DFT results

compound & space group & system & method & remark & result & expt. \\
\hline
AlCoNa$_{2}$O$_{4}$ & C2/m & - & PBEsol & doubtful & average electron effective mass 1.70 m_0 & - \\
cubic perovskite YAlO3 & Pm-3m & - & r²SCAN & - & average electron effective mass 0.48 m_0 & - \\
Fe$_{4}$GdSb$_{12}$ & Im$\bar{3}$ & - & PBE+U & - & largest single-site spin moment (m$_{max}$) 6.970 μB & - \\
MoTa$_{3}$ & P4/mmm & -1.5% (001) biaxial strain & PBE & - & DOS near E$_{F}$ (about ±0.2 eV) 1.066 states/eV per atom & - \\
Li$_{2}$CaGeO$_{4}$ (lithium calcium germanate) & I$\bar{4}$2m & -1.5% (001) biaxial strain & HSE06@PBE & - & calculated direct gap E$_{g}$,dir 6.262 eV & - \\
ordered In$_{0.5}$Ga$_{0.5}$AlO$_{3}$ & R3 & -3.6% biaxial strain in (0001), no Poisson relaxation & PBEsol & - & E$_{strained}$ − E$_{unstrained}$ 49.24 meV/atom; average in-plane normal stress (+ tensile, − compressive) -23.80 GPa & - \\
Pd$_{2}$CoHf$_{3}$Ge$_{3}$ & Amm2 & - & r²SCAN & - & atomic volume 16 Å3/atom & - \\
Bi$_{3}$SbS$_{6}$ & R3m & - & HSEsol & - & calculated direct gap E$_{g}$,dir 0.840 eV & - \\
RuPd$_{5}$Ge$_{3}$ & Amm2 & - & WC & - & DOS near E$_{F}$ (about ±0.2 eV) 0.538 states/eV per atom & - \\
ordered Hf$_{0.5}$Zr$_{0.5}$AsI & - & sheet & PET-OMat-S (machine-learned potential) & - & lowest optical-branch frequency at the BZ center (negative for an imaginary mode) 34.94 cm^-1 & - \\
EuTe & Fm-3m & - & RPBE+U & doubtful & DOS near E$_{F}$ (about ±0.2 eV) 0.036 states/eV per atom; spin polarization P close to the Fermi level 99.82 % & - \\
ordered ZnSn$_{0.5}$Ge$_{0.5}$O$_{3}$ & R3 & +1.6% (0001) biaxial strain & PBEsol & - & a-axis length 5.243 Å; c-axis lattice parameter 13.39 Å; calculated density 6.533 g/cc; average nearest-neighbor distance 1.958 Å; smallest first-neighbour distance of zinc 1.997 Å; longest Zn–neighbour distance in the first coordination sphere 2.018 Å & - \\
AgAuCd$_{2}$ & Fm$\bar{3}$m & in the Mg$_{2}$AuAg lattice & LDA & without LO-TO splitting & highest-frequency Γ mode without LO–TO splitting 156 cm^-1 & - \\
pyrochlore Lu2Ti2O7 & Fd-3m & -2% biaxial strain in the (001) plane & PBE & - & atomic volume 11 Å3/atom & - \\
InGaN2 & R-3m & - & PBE & - & calculated E$_{gap}$ 0.4 eV & In0.5Ga0.5N (alloy, wurtzite, P63mc): band gap 1.75 eV (film, 295 K, optical absorption) \\
SnAl & C2/m & - & PBE & - & atomic volume 23 Å3/atom & - \\